{"formula": "monoclinic BiSb3S2Te4", "sg": "#8", "xc": "mBJ", "calculated E_gap [eV]": 0.27}
{"formula": "HfSnSe4", "sg": "Cm", "xc": "HSE06", "calculated E_gap [eV]": 1.09}
{"formula": "monoclinic ZrNbS2Te2", "sg": "#10", "case": "sheet, 2 ML", "xc": "rev-vdW-DF2", "calculated E_gap [eV]": 0.00}
{"formula": "(100)-oriented tetragonal NbTiO4 surface", "sg": "#119", "case": "slab thickness = 5.9 Å", "xc": "HSEsol", "calculated E_gap [eV]": 0.00}
{"formula": "HfZrO4", "sg": "P21/m", "xc": "HSE06", "calculated E_gap [eV]": 5.96}
{"formula": "(100)-oriented rutile GeO2 surface", "case": "slab thickness = 11.1 Å", "xc": "PBE0@PBE", "calculated E_gap [eV]": 4.67, "observed": "bulk GeO2 (rutile, P42/mnm): band gap = 4.68 eV (10 K, optical absorption)"}
{"formula": "(11-20)-oriented rhombohedral NbAlN2 surface", "sg": "#166", "case": "slab thickness = 8.7 Å", "xc": "PBEsol", "calculated E_gap [eV]": 0.00}
{"formula": "rhombohedral Bi2Te2Se", "sg": "#166", "case": "sheet, number of layers: 1", "xc": "HSE06", "calculated E_gap [eV]": 1.39, "observed": "bulk Bi2Te2Se (kawazulite, rhombohedral tetradymite-type, R-3m): band gap = 0.3 eV (single crystal, 295 K, infrared reflectance with Kramers-Kronig analysis)"}
{"formula": "HgTe", "case": "(110) film, thickness ~7 Å, S replacing the outermost Te atoms", "xc": "HSE06@PBE", "calculated E_gap [eV]": 0.75}
{"formula": "(010)-oriented orthorhombic InScN2 surface", "sg": "#59", "case": "slab thickness = 6.9 Å", "xc": "PBE", "calculated E_gap [eV]": 1.17}
{"formula": "(11-20)-oriented rhombohedral BiTlSeTe surface", "sg": "#160", "case": "slab thickness = 4.4 Å", "xc": "HSE06@PBE", "calculated E_gap [eV]": 1.80}
{"formula": "(11-20)-oriented trigonal AlGa2P2Sb surface", "sg": "#156", "case": "slab thickness = 6.1 Å", "xc": "HSE06", "calculated E_gap [eV]": 0.88}
{"formula": "zinc blende ZnS", "sg": "F-43m", "xc": "GW (G₀W₀@PBE)", "calculated E_gap [eV]": 3.40, "observed": "band gap = 3.68 eV (zincblende, 300 K)"}
{"formula": "spinel Ga2CdO4", "sg": "#227", "xc": "PBEsol", "calculated E_gap [eV]": 1.69, "observed": "band gap = 3.5 eV (powder, diffuse reflectance)"}
{"formula": "Li2ZrN2", "sg": "P-3m1", "case": "(10-11) surface, 7.5 Å film", "xc": "HSE06@PBE", "calculated E_gap [eV]": 2.17}
{"formula": "monoclinic Ga5As3Sb2", "sg": "#8", "xc": "PBE+D3(BJ)", "calculated E_gap [eV]": 0.00, "observed": "GaAs0.6Sb0.4 (alloy, F-43m): band gap = 0.95 eV (298 K, E0 transition; flash-evaporated films and bulk samples, optical measurement)"}
{"formula": "rock-salt InN", "xc": "r²SCAN", "calculated E_gap [eV]": 0.42, "observed": "InN (phase not stated): band gap = 0.7 eV (298 K, low doping, approximate)"}
{"formula": "3R-MoSSe", "sg": "#160", "case": "sheet, number of layers: 1", "xc": "r²SCAN", "calculated E_gap [eV]": 1.76, "observed": "MoSSe (P3m1): band gap = 1.96 eV (film, 1 layer, 13 K, scanning tunnelling spectroscopy)"}
{"formula": "RuVO4", "sg": "Cmmm", "case": "(010) surface, 13.1 Å film", "xc": "PBEsol", "calculated E_gap [eV]": 0.00}
{"formula": "2H epsilon-GaSe", "case": "sheet, 2 ML", "xc": "PBE0@PBE", "calculated E_gap [eV]": 2.87, "observed": "GaSe (trilayer, P-6m2): band gap = 2.3 eV (few layers, film, 3 layers, scanning tunnelling spectroscopy)"}
{"formula": "scheelite-type VYO4", "xc": "PBE", "calculated E_gap [eV]": 2.69, "observed": "VYO4 (zircon, I41/amd): band gap = 3.8 eV (single crystal, optical absorption and reflectance)"}
{"formula": "(100)-oriented rutile-type SiO2 surface", "case": "slab thickness = 10.6 Å", "xc": "optB88-vdW", "calculated E_gap [eV]": 4.37, "observed": "bulk SiO2 (P42/mnm): optical gap = 8.75 eV (single crystal, 290 K, optical absorption threshold)"}
{"formula": "CuPt-ordered In2PAs", "xc": "PBE+D2", "remark": "doubtful: so small a gap may close between the k-points", "calculated E_gap [eV]": 0.08}
{"formula": "MgGeN2", "sg": "P3m1", "case": "(11-20) surface, 9.6 Å film", "xc": "PBE+D3", "calculated E_gap [eV]": 0.76, "observed": "MgGeN2 (Pna21): band gap = 4.28 eV (film, optical transmittance)"}